SiO<sub>2</sub> in I-42d by DFT-r2SCAN -> E<sub>f</sub> -2.93 eV atom⁻¹; vs observed: SiO2 (P3221): formation enthalpy = -910.6 kJ/mol, or -3.146 eV/atom (298.15 K, CODATA key value)
Tl2Ba5F12 in R-3m by r2SCAN+rVV10 -> E<sub>f</sub> -3.71 eV atom⁻¹
YLiH<sub>4</sub> in P-42c by DFT-r2SCAN -> E<sub>f</sub> -0.54 eV atom⁻¹
ScY<sub>2</sub>Si<sub>2</sub> in Pnma by DFT-r2SCAN -> E<sub>f</sub> -0.72 eV atom⁻¹